Simulation summary

formula, space group, case, functional, remark, result, experimental value
Fe9CoPt2, P2/m, "neutral Pt vacancy, 24-atom cell, from the pure elements", DFT-r2SCAN, -, formation enthalpy 2.31 eV, -
TiSe, P63/mmc, "(10-10) surface, 11.6 Å film", DFT-PBE, -, DOS near EF (about ±0.2 eV) 0.924 states/eV per atom, -
TiNbC, P3m1, -, DFT-PBEsol, doubtful: the cell is unstable against strain in DFT, elastic constant C11 400.2 GPa; elastic constant C12 98.78 GPa; elastic constant C13 85.22 GPa; elastic constant C33 342.9 GPa; elastic constant C44 -38.78 GPa, -
WMoTe4, P-3m1, "Ta substituting for Mo, 1 in 6", rev-vdW-DF2, -, cell length a 3.549 angstrom; c-axis length 28.06 angstrom; mean distance between the dopant and its 6 nearest neighbours 2.776 angstrom; atomic volume change ΔΩ/Ω0 0.356 %, -
PbCdSe2, Pmn2_1, -, DFT-PBE, -, hole effective mass mh* harmonically averaged over directions 0.339 mₑ, -
fluorite-type CoSi2, Fm-3m, "(111) surface, 12.3 Å film", DFT (LDA), -, DOS near EF (about ±0.2 eV) 0.522 states/eV per atom, -
ordered Mg0.8Zn0.2O, C2/m, "(100) surface, 12.9 Å thick film", DFT-PBEsol, -, γ_surf 3.08 J/m², -
ordered AlAs0.5P0.5, Pmc2_1, "(010) surface, 6.8 Å thick film", DFT-PBE, -, ionization potential (IP) 5.33 eV, -
SrAlGe, P-6m2, "(11-20) surface, 10.7 Å thick film", r2SCAN+SOC, -, theoretical energy band gap 0.00 eV, "bulk SrAlGe (P-6m2): band gap = 0 eV (a metal, no gap)"
Cs6OCl4, R-3c, "point defect S(Cl) (8-fold site), site fraction 1/16", DFT-PBEsol, -, energy of substitution 2.79 eV, -
half-Heusler MgCuSn, -, "(110) surface, 10.9 Å thick film", DFT-PBEsol, -, electron work function 4.26 eV, -
NiAgCu2, P4mm, -, EAM (force field), doubtful: it relaxed to a cell whose proportions differ from the given one's by over 8%; without LO-TO splitting, highest phonon wavenumber at q = 0 (without LO–TO splitting) 246 cm^-1, -
SbNbS4, P2/m, "isolated sheet, 3-layer slab", r2SCAN+D3(BJ)-ATM+SOC, -, electron work function 5.66 eV, -
ordered In0.75Ga0.25N, Cm, "(010) surface, 3.5 Å thick film", DFT-r2SCAN, -, theoretical minimum direct energy gap 1.607 eV, -
GaAl2Sb3, P3m1, "(11-20) surface, 4.4 Å film", DFT-PBEsol, -, γ_surf 0.52 J/m², -
GaAlPSb, P3m1, "(11-20) surface, 8.2 Å thick film", DFT (LDA), doubtful: it includes the strain energy of another functional's geometry, γ_surf 0.57 J/m², -